Calculated properties

Task: estimate the MS1 result for KCuH3 (space group I4/mmm).
Answer: ΔH_f -0.04 eV/atom

Q: What does BLYP give for rock-salt LaSb?
A: The ΔH_f is -1.35 eV/atom.
When LaSb (Fm-3m) is measured, the formation enthalpy is -261.1 kJ/mol (300 K, direct-reaction isoperibol calorimetry).